DFT results

| Compound | Symmetry | System | Method | Calculated energy gap [eV] | measured |
|---|---|---|---|---|---|
| antifluorite Rb2Te | Fm-3m | - | GW (G0W0@PBE) | 3.4 | Rb2Te (phase not stated): band gap = 3.3 eV |
| VNbN2 | P-6m2 | on the lattice of HfNbN2 | LDA | 0.0 | - |
| ordered Sn0.125Si0.875 | #121 | - | LDA | 0.4 | - |
| rock-salt NaBr | Fm-3m | +2% uniaxial strain along [001] | WC | 4.0 | unstrained NaBr (rock-salt, Fm-3m): band gap = 7.5 eV (approximate) |
| CaPb2Bi2 | #164 | - | LDA | 0.0 | - |
| LiBePS4 | #82 | - | rVV10 | 2.7 | - |
| hcp lanthanum | - | - | AM05 | 0.0 | La (fcc, Fm-3m): band gap = 0 eV (a metal, no gap) |
| NaInSe2 | #166 | at 1 GPa | r2SCAN | 1.5 | - |
| zinc-blende boron arsenide | - | at 9 GPa | PBE0@PBE | 2.4 | BAs (zincblende, F-43m) at ambient pressure: band gap = 1.82 eV |
| AgSn3 | #164 | - | AM05 | 0.0 | - |
| rock-salt RbI | Fm-3m | - | r²SCAN+rVV10 | 4.4 | band gap = 6.1 eV (rocksalt) |
| β-Sn | I41/amd | -0.8% biaxial strain in the (001) plane | PBEsol+SOC | 0.0 | unstrained Sn (I41/amd): band gap = 0 eV (a metal, no gap) |
| purple plague (AuAl2) | Fm-3m | - | LDA | 0.0 | band gap = 0 eV (a metal, no gap) |
| zinc-blende ZnS | #216 | uniaxially strained by -1.5% along [111] | PW91 | 2.2 | unstrained ZnS (zincblende, F-43m): band gap = 3.7 eV (300 K) |
| L12 Pt3Sn | Pm-3m | - | r2SCAN | 0.0 | - |
| YGaN2 | P-4m2 | - | PBEsol | 0.4 | - |
| WMoCAl | P3m1 | on the lattice of WMoCSi | r2SCAN | 0.0 | - |
| zinc-blende CdTe | F-43m | - | HSE06@PBE | 1.4 | band gap = 1.45 eV (298 K) |
| AlBP2 | P-4m2 | - | HSE06@PBE | 1.3 | - |
| CdCl2 (cadmium chloride) | #166 | uniaxially strained by +0.8% along [11-20] | HSE06@PBE | 4.7 | unstrained CdCl2 (R-3m): band gap = 6.4 eV (single crystal, near-normal-incidence reflectance) |
| antifluorite lithium sulfide | #225 | - | LDA | 3.1 | - |
| HfSiC2 | #156 | - | AM05 | 1.2 | - |
| wurtzite ZnSe | P63mc | - | PBEsol | 1.3 | band gap = 2.83 eV (wurtzite) |
| rutile ZnF2 | P42/mnm | at 6 GPa | MS2 | 3.7 | ZnF2 (P42/mnm) at ambient pressure: band gap = 7.0 eV |
| TiMoC | #156 | - | RPBE | 0.0 | - |
| TiTaRu2 | P4/mmm | - | MS2 | 0.0 | - |
| rock-salt scandium monosulfide | - | - | AM05 | 0.0 | band gap = 0 eV (metallic, no gap) |
| InB2N3 | P3m1 | - | r2SCAN | 0.7 | - |
| ZrPtGe | #216 | at 12 GPa | GW (G0W0@PBEsol) | 1.7 | - |
| Cs2PbCl6 (cesium hexachloroplumbate(IV)) | #225 | (001)-plane biaxial strain: -1.2% | HSE06 | 2.5 | - |
| MgO (magnesium oxide) | - | +6.75% shear, axes [001] and [110] | GW (G0W0@PBE) | 6.8 | unstrained MgO (Fm-3m): band gap = 7.83 eV |
| tetragonal lead titanate | #99 | at 10 GPa | LDA | 1.5 | - |